At the r²SCAN level, HgGa6Al in P4/mmm (at 10 GPa) (remark: doubtful: the k-mesh, or the interpolation on it, may be too coarse) shows a cell length a of 3.874 Å and a lattice parameter c of 8.715 Å. At the vdW-DF-cx level, CoPd5Si3 in I-4m2 shows an average volume per atom of 14.7 A^3/atom. According to r²SCAN, AlBiGaN in P3m1 (keeping the GaAlNSb lattice) has a mean NN distance of 2.117 Å and a mean distance between the bismuth site and the 4 closest atoms of 2.666 Å. According to r2SCAN+D3(BJ), PtSnTe8Ti2 in P2/m has a mean distance between the tellurium site and the 3 closest atoms of 2.803 Å. According to PBEsol, Pd6TiY2 in P6/mmm (remark: without LO-TO splitting) has an ω_max(Γ) of 244 cm⁻¹. At the PBEsol level, Ag2SiTe3 in Imm2 shows an average volume per atom of 29.5 A^3/atom. According to PBEsol, TiV2Cr in Immm has a transverse elastic wave velocity in the polycrystal of 2.998 km/s and an elastic Debye temperature θD of 424.8 K. At the r²SCAN level, ZrCo5 in F-43m (-1.2% uniaxial strain along [111]) shows an average volume per atom of 12.6 A^3/atom. At the LDA level, PbCdSe2 in P3m1 (at 6 GPa) shows a mh* (harmonic average over directions) of 0.708 m_0. According to PBEsol, La2Mn2O5 in Pbam (under +3% shear between [001] and [010]) has a calculated Eg of 0.00 eV. According to OFR2, Hf2S5SeZr in Cm (remark: doubtful: it includes the strain energy of another functional's geometry) has a heat of formation of -1.69 eV per atom. At the HSE06 level, CdGe3Se2Te2 in R3m shows a calculated Eg of 0.71 eV. According to PET-OMat-S (machine-learned potential), Ga4La2MnNi3 in P-4m2 has a C44 of 29.48 GPa, an isotropic Poisson ratio (VRH) of 0.384, a vL (polycrystal) of 4.002 km/s, a transverse elastic wave velocity in the polycrystal of 1.740 km/s and an elastic Debye temperature θD of 223.3 K. According to PBEsol, Cu2Fe in Fmmm (remark: not the ground state) has a cell length a of 3.480 Å, a unit-cell parameter b of 3.518 Å, a lattice parameter c of 11.01 Å, a theoretical density of 9.015 g cm⁻³, a mean NN distance of 2.474 Å and a smallest first-neighbour distance of copper of 2.474 Å. At the PBEsol level, Ge4Hf3Pd4Zr in Pm (ε_biax = +1% in the (001) plane) shows an average volume per atom of 16.7 A^3/atom. According to PBEsol, Cu2Si2U in P4/nmm has a theoretical density of 9.203 g cm⁻³, a mean NN distance of 2.457 Å, a cell length a of 3.997 Å, a lattice parameter c of 9.518 Å and a mean radius of the first coordination shell around the silicon site of 2.344 Å. At the r²SCAN level, rhodochrosite (manganese(II) carbonate) (uniaxially strained by -2% along [0001]) shows an average electron effective mass of 1.31 m_0. According to r²SCAN, Cd3Mg2S3Te2 in R3m has a mh* (harmonic average over directions) of 0.366 m_0, an arithmetic mean of the Voigt and Reuss shear moduli of 16.17 GPa, a VRH Young's modulus of 43.68 GPa, a C11 of 75.61 GPa and a C12 of 36.70 GPa. At the MACE-MPA-0 (machine-learned potential) level, Si7Sn9 in P3m1 (P = 4 GPa) shows an average volume per atom of 26.8 A^3/atom. At the PET-OMat-S (machine-learned potential) level, Al4Co5Ge in P4/mmm shows a bulk modulus of 170 GPa. According to r2SCAN-L, CuO3V in Im-3 (ε_biax = -0.8% in the (111) plane) has a density of states within about 0.4 eV of the Fermi energy of 0.539 states/eV per atom. At the SevenNet-0 (machine-learned potential) level, PbSi2Ti5 in I4/mcm shows a C44 of 34.42 GPa, an isotropic Poisson ratio (VRH) of 0.326, a vL (polycrystal) of 4.932 km/s, a transverse elastic wave velocity in the polycrystal of 2.508 km/s and an elastic Debye temperature θD of 324.4 K. According to PBEsol, Bi3Cu2In in Amm2 has a density of states within about 0.2 eV of the Fermi energy of 0.391 states/eV per atom. At the PET-OMat-S (machine-learned potential) level, AuCo5Sn6 in P-3m1 shows an average volume per atom of 18.2 A^3/atom. According to PBEsol, zirconium titanate (ZrTiO4) in I4_1md (P = 12 GPa) has an average high-frequency dielectric constant of 6.387, a zero-frequency electronic refractive index (directional average) of 2.527 and an extraordinary minus ordinary refractive index of 0.140. In the lab, ZrTiO4 (Pbcn) shows a refractive index of 2.2 (film, at 500 nm). At the r²SCAN level, Zn5Sc3 in Cmmm shows an average volume per atom of 17.4 A^3/atom. According to HSE06, A15 Mo3Pt has an average volume per atom of 15.3 A^3/atom. Experimentally, it has a volume of 15.50 Å³/atom (diffraction). According to r2SCAN+SOC, Ga6Mo2NbPt2 in Cm (remark: doubtful: it includes the strain energy of another functional's geometry) has a heat of formation of -0.22 eV per atom. According to r²SCAN, AgBiSe2 in P-42_1m has a heat of formation of -0.29 eV per atom. In experiments on AgBiSe2 (P-3m1), the formation enthalpy is -94.1 kJ/mol, or -0.244 eV/atom (298 K, EMF). According to EV93, CGe6Si3 in R3m has a density of states within about 0.2 eV of the Fermi energy of 0.059 states/eV per atom. According to PBEsol, OsV2 in P-3m1 has a theoretical density of 12.28 g cm⁻³, a mean NN distance of 2.544 Å, a cell length a of 4.142 Å, a lattice parameter c of 2.659 Å and a mean distance between the osmium site and the 14 closest atoms of 2.747 Å. According to PBEsol, FeRhPtAu5 in Pmm2 has a magnetic moment per atom of 0.53 μB/atom.